At the HSE level, Rb3VO4 [P2_13] shows a calculated Eg^dir of 5.70 eV and a calculated fundamental gap including spin–orbit effects of 5.67 eV.
At the HSE level, Sr2PtO4 [I4_1/acd] shows a calculated Eg^dir of 2.05 eV and a calculated fundamental gap including spin–orbit effects of 1.89 eV.
At the r2SCAN+rVV10 level, Sr2SiS4 [P2_1/m] shows a calculated Eg^dir of 3.47 eV. Measurements on it find an optical gap of 4.35 eV (roughly, the onset of absorption, at an unstated temperature, by diffuse reflectance, on a powder).
According to HSE, Lu2O2Te [I4/mmm] has a calculated Eg^dir of 2.88 eV and a calculated fundamental gap including spin–orbit effects of 1.20 eV.
At the HSE level, ordered NaAlSiTeSe2.5S0.5 [P1] shows a calculated Eg^dir of 2.65 eV and a calculated fundamental gap including spin–orbit effects of 2.64 eV.
At the HSE level, AgAlGeS4 [I-4] shows a calculated Eg^dir of 3.63 eV, a calculated fundamental gap including spin–orbit effects of 3.37 eV, a mass density of 3.46 g cm⁻³ and an E_hull (compound itself excluded from the hull) of 15 meV atom⁻¹.
According to r2SCAN+rVV10, LiTiIrSn [F-43m] has a calculated Eg^dir of 1.72 eV.
At the HSE level, Mn3Sc2O6 [C2/m] shows a calculated Eg^dir of 3.55 eV and a mass density of 4.49 g cm⁻³.
At the HSE level, MgZnGaS3Cl [Pc] shows a calculated Eg^dir of 2.65 eV and a mass density of 3.12 g cm⁻³.
At the HSE level, Ti7Sn3O20 [Cmmm] shows a calculated Eg^dir of 3.35 eV, a calculated fundamental gap including spin–orbit effects of 3.36 eV, a mass density of 5.18 g cm⁻³ and an E_hull (compound itself excluded from the hull) of 49 meV atom⁻¹.
At the PBE0 level, HfB2O5 [P21/c] shows a calculated Eg^dir of 7.20 eV, a calculated fundamental gap including spin–orbit effects of 7.07 eV, a mass density of 6.87 g cm⁻³ and an E_hull (compound itself excluded from the hull) of -21 meV atom⁻¹.
According to r2SCANh, tetragonal CaTiO3 has a calculated Eg^dir of 3.60 eV, a mass density of 4.07 g cm⁻³ and an E_hull (compound itself excluded from the hull) of 17 meV atom⁻¹. When CaTiO3 (Pnma) is measured, the density is 4 g/cm³. When CaTiO3 (orthorhombic perovskite, Pnma) is measured, the smallest direct gap is 3.5 eV (Gamma-Gamma, approximate).
According to HSE, K7Ga9S16 [P1] has a calculated Eg^dir of 3.57 eV and a calculated fundamental gap including spin–orbit effects of 3.43 eV.
At the HSE level, Zn2HfO4 [R-3] shows a calculated Eg^dir of 4.55 eV, a calculated fundamental gap including spin–orbit effects of 4.55 eV, a mass density of 6.63 g cm⁻³ and an E_hull (compound itself excluded from the hull) of 134 meV atom⁻¹.
According to r2SCAN+rVV10, KCuSe [Pnma] has a calculated Eg^dir of 0.49 eV.
According to optB86b-vdW, B2S3 [Ama2] has a calculated Eg^dir of 2.31 eV.